When Ga<sub>6</sub>P<sub>2</sub>As<sub>3</sub>Sb [Pmm2] is calculated with HISS, the calculated lowest direct bandgap is 1.516 eV.

We ran TPSS on L10 NiFe [P4/mmm] (+2.4% shear strain between [001] and [100]) and found that its D(E) averaged from about 0.2 eV below to about 0.2 eV above E<sub>F</sub> is 0.604 states/eV per atom, its Fermi-surface average of v<sub>F</sub> is 4.751 10⁵ m/s, its spin polarization around the Fermi energy is -43.56 %, its largest atomic spin magnetic moment is 2.633 Bohr magnetons, its strain energy per atom is 2.809 meV per atom and its shear stress σ<sub>s</sub> is 3.386 GPa. Experiment gives unstrained NiFe (alloy, Fm-3m) an ordered moment of 2.6 μB (for Fe, neutron diffuse scattering).